PbCdSSe (P3m1, no. 156) (-1% axial strain in the [11-20] direction) was studied in r2SCAN, where its mean atomic volume equals 24.9 Å^3/atom.

Experimentally, WO3 (P21/c) has a volume of 13.24 Å³/atom (diffraction). Within PET-OMAD-S (machine-learned potential), tungsten trioxide (P-42_1m, no. 113) is found to have a mean atomic volume of 13.9 Å^3/atom.

Within SevenNet-0 (machine-learned potential), Ti2N2O (Cmc2_1, no. 36) is found to have a mean atomic volume of 16.5 Å^3/atom.

In experiments on PtSn4 (orthorhombic PtSn4 type, Ccce), a = 6.421, b = 11.359, c = 6.377 Å (single crystal, 300 K, Ccca setting, single-crystal X-ray diffraction, on the paper's own axes). Within r2SCAN, PtSn4 (Ccce) (-1.5% uniaxial strain along [001]) is found to have a lattice parameter b of 11.53 Å, a volumetric mass density of 9.361 g/cm^3, an average distance from each atom to its closest neighbor of 2.802 Å, a distance from tin to the closest atom in its first coordination shell of 2.802 Å, a longest Sn bond length in the first coordination shell of 2.805 Å and a mean transverse normal strain of 0.462 %.

WTiV2O8 (C2/m, no. 12) (+1.5% axial strain in the [100] direction) was studied in PET-OMat-S (machine-learned potential), where its mean atomic volume equals 11.2 Å^3/atom.

Within PBEsol, InGaAl2As3Sb (P21) (at 6 GPa) is found to have a unit-cell parameter a of 5.735 Å, a lattice parameter b of 5.724 Å, a c of 11.46 Å, a volumetric mass density of 5.164 g/cm^3, an average distance from each atom to its closest neighbor of 2.438 Å and a distance from aluminum to the closest atom in its first coordination shell of 2.390 Å.

MnFeNi6 (P4/mmm, no. 123) was studied in SevenNet-l3i5 (machine-learned potential), where its ΔEf equals -0.09 eV per atom.

Within PBE+D3(BJ), ordered InSe0.75S0.25 (Cm, no. 8) (-3% isotropic strain within the (100) plane) is found to have a unit-cell parameter a of 17.03 Å, a lattice parameter b of 3.879 Å, a c of 6.715 Å, a volumetric mass density of 5.500 g/cm^3, an average distance from each atom to its closest neighbor of 2.589 Å and a distance from selenium to the closest atom in its first coordination shell of 2.624 Å.

Within mBJ, T-phase bismuth ferrite (-0.8% isotropic strain within the (001) plane) (remark: doubtful) is found to have a mh* (harmonic average over directions) of 3.039 m0.

PbV3O7 (P2_1/m, no. 11) was studied in PBE+U, where its largest local magnetic moment (spin contribution) equals 1.080 μ_B.

manganese metastannate (R3c, no. 161) was studied in PBE (remark: not the ground state), where its ΔEf equals -1.58 eV per atom.

NbVMoSi6 (P2, no. 3) was studied in PET-MAD-S 1.6 (machine-learned potential), where its ΔEf equals -0.46 eV per atom.

HfZr4Se10 (R-3m) was studied in MACE-MPA-0 (machine-learned potential), where its ΔEf equals -1.04 eV per atom.

In the lab, TiSi2 (Fddd) shows a volume of 14.14 Å³/atom (diffraction). titanium disilicide (Fm-3m, no. 225) was studied in r2SCAN, where its mean atomic volume equals 17.4 Å^3/atom.

Within PBEsol, TaNb2P3 (I4/mmm, no. 139) (under 12 GPa) is found to have a unit-cell parameter a of 3.484 Å, a c of 14.78 Å, a volumetric mass density of 8.505 g/cm^3, an average distance from each atom to its closest neighbor of 2.450 Å, a distance from phosphorus to the closest atom in its first coordination shell of 2.446 Å and a longest P bond length in the first coordination shell of 2.494 Å.

Within optB86b-vdW, NbWCN (Pmn2_1, no. 31) is found to have a computed electronic band gap of 0.00 eV.